Calculated properties

In experiments on VBO3 (R-3c), a = 4.573, c = 14.32 Å (diffraction). At the LDA level, calcite-type vanadium borate shows a lattice parameter a of 4.558 angstrom and a cell parameter along the c axis of 14.166 angstrom.
As measured, Li2ZnSnSe4 (Pc) has a = 6.685, b = 7.03 Å (single crystal, 296 K, single-crystal X-ray diffraction, on the paper's own axes). According to r2SCAN, Li2ZnSnSe4 [Pc] has a lattice parameter a of 6.732 angstrom, a b-axis lattice constant of 7.068 angstrom, a cell parameter along the c axis of 10.738 angstrom and a β of 128.78 degrees.
When NdAlGe (I41md) is measured, a = 4.224, c = 14.624 Å (tetragonal LaPtSi type, 4.8 K, single crystal neutron diffraction). According to HSE06+D3, tetragonal NdAlGe [I4$_1$md] has a lattice parameter a of 4.182 angstrom and a cell parameter along the c axis of 14.481 angstrom.
Measurements on HgSe (F-43m) find a highest zone-centre phonon of 133 cm⁻¹ (90 K, Raman scattering). At the BLYP level, zinc blende mercury selenide [F$\bar{4}$3m] (remark: without LO-TO splitting) shows a top zone-centre optical mode of 96 1/cm.
In experiments on CaMg2Bi2 (P-3m1), a = 4.724, c = 7.651 Å (173 K, diffraction). At the r2SCAN level, CaMg2Bi2 [P-3m1] shows a lattice parameter a of 4.754 angstrom and a cell parameter along the c axis of 7.697 angstrom.
When CoCO3 (R-3c) is measured, a = 4.658, c = 14.958 Å (calcite type (cobalticalcite), 299 K, X-ray diffraction). At the r²SCANh level, CoCO3 [R-3c] shows a lattice parameter a of 4.647 angstrom and a cell parameter along the c axis of 14.826 angstrom.
As measured, MgF2 (P42/mnm) has a = 4.621 Å (tetragonal). At the r²SCAN+D4 level, rutile magnesium fluoride [P4$_2$/mnm] shows a lattice parameter a of 4.611 angstrom and a cell parameter along the c axis of 3.041 angstrom.
In the lab, Tl3AsS4 (Pnma) shows a band gap of 1.8 eV. According to BLYP, orthorhombic Tl$_3$AsS$_4$ [Pnma] (remark: it relaxed far from the starting structure) has a theoretical energy band gap of 1.86 eV.
Experimentally, P2Se5 (P21/c) has a volume of 26.97 Å³/atom (295 K, diffraction). At the LDA level, monoclinic phosphorus pentaselenide (P$_2$Se$_5$) [P2$_1$/c] shows a cell volume per atom of 23.3 Å^3/atom.
Measurements on CsAuCl3 (I4/mmm) find a volume of 30.49 Å³/atom (diffraction). According to r²SCAN+D4, tetragonal CsAuCl3 perovskite [I4/mmm] has a cell volume per atom of 29.9 Å^3/atom.
As measured, InP (F-43m) has a C44 of 46 GPa (single crystal, 298 K). At the optB86b-vdW level, cubic indium phosphide [F$\bar{4}$3m] shows an elastic stiffness constant C$_{33}$ of 89.3 GPa, an elastic stiffness constant C$_{44}$ of 41.0 GPa and an elastic stiffness constant C$_{66}$ of 41.0 GPa.
According to optB88-vdW, calcite-type gallium borate [R$\bar{3}$c] has a theoretical energy band gap of 3.97 eV.
Experimentally, TiMn2 (P63/mmc) has a volume of 13.27 Å³/atom (diffraction). At the LAK level, hexagonal TiMn$_2$ [P6$_3$/mmc] shows a cell volume per atom of 15.7 Å^3/atom.
According to BEEF-vdW, hexagonal PrNi$_5$ [P6/mmm] (remark: 4f moments left out) has a net magnetic moment μ of 0.26 μ_B/atom.
When CoS2 (Pa-3) is measured, the bulk modulus is 118.3 GPa (cattierite, single crystal, linear P-V fit to 3.6 GPa, static compression). At the PBEsol level, pyrite cobalt disulfide shows a bulk modulus K of 140 GPa.
At the rev-vdW-DF2 level, hexagonal cerium(III) oxide shows a net magnetic moment μ of 0.40 μ_B/atom.